DFT results

| compound | symmetry | system | method | remark | result | experimental value |
|---|---|---|---|---|---|---|
| Zr₁₉N₂₀ | #164 | - | r2SCAN | - | volume 12.2 Å³/atom | - |
| Tl₂Ta₃HS₆ | #193 | - | r²SCAN+rVV10 | - | energy of formation -1.02 eV/atom | - |
| orthorhombic Bi2Se3 | Pnma | - | r²SCAN+rVV10 | - | energy of formation -0.36 eV/atom | Bi2Se3 (R-3m): formation enthalpy = -33.9 kcal/mol, or -0.294 eV/atom (298 K, vapour pressure) |
| (010) YMg₂Au surface | #63 | - | r2SCAN | - | surface energy 1.04 J/m2 | - |
| Ni₃Ga₂GeSi₃ | #64 | - | r2SCAN | - | density 6.47 g/cm³; energy above competing phases 79 meV/atom; cohesive energy 4.45 eV/atom; states at Fermi level 0.23 per eV per atom | - |
| Rb₈Zn₄Ge₄O₁₅(O₂) | #4 | - | HSE06 | - | calculated band gap 4.44 eV | - |
| (0001) NiRu₃ surface | #194 | no spin | r2SCAN | - | surface energy 2.53 J/m2 | - |
| ScTi₅N₃ | #10 | - | r2SCAN | the magnetic order is undecided | largest atomic moment 0.08 μB; magnetisation 0.02 T; size of the spin polarisation at Fermi level 5 % | - |
| Er2UPt9 | P4/mmm | - | r2SCAN | - | density 18.81 g/cm³; energy above competing phases -1 meV/atom; states at Fermi level 0.58 per eV per atom | - |
| RaSmCdPSe₂ | #63 | - | r2SCAN | - | density 6.48 g/cm³; energy above competing phases 16 meV/atom | - |
| MnB₃ | #166 | - | r2SCAN | - | density 4.60 g/cm³; energy above competing phases 236 meV/atom; cohesive energy 5.49 eV/atom; states at Fermi level 0.20 per eV per atom | - |
| ScMg₂ | #129 | - | r2SCAN | - | density 2.22 g/cm³; energy above competing phases 7 meV/atom; cohesive energy 2.51 eV/atom; states at Fermi level 0.53 per eV per atom | - |
| ZnPdSe2 | P42/mmc | neutral Se vacancy, Se-rich | r2SCAN | - | defect formation energy 2.96 eV | - |
| (001) Ti₄TaGe₃ surface | #140 | - | r2SCAN | - | work function 3.80 eV | - |
| K2TaNCl4 | P4mm | - | r²SCAN+rVV10 | - | volume 25.0 Å³/atom | - |
| chalcopyrite ZnSiP₂ | - | - | DD-r²SCANH with spin-orbit coupling | - | calculated band gap 2.04 eV | band gap = 2.1 eV (chalcopyrite, earlier experiments on single crystals) |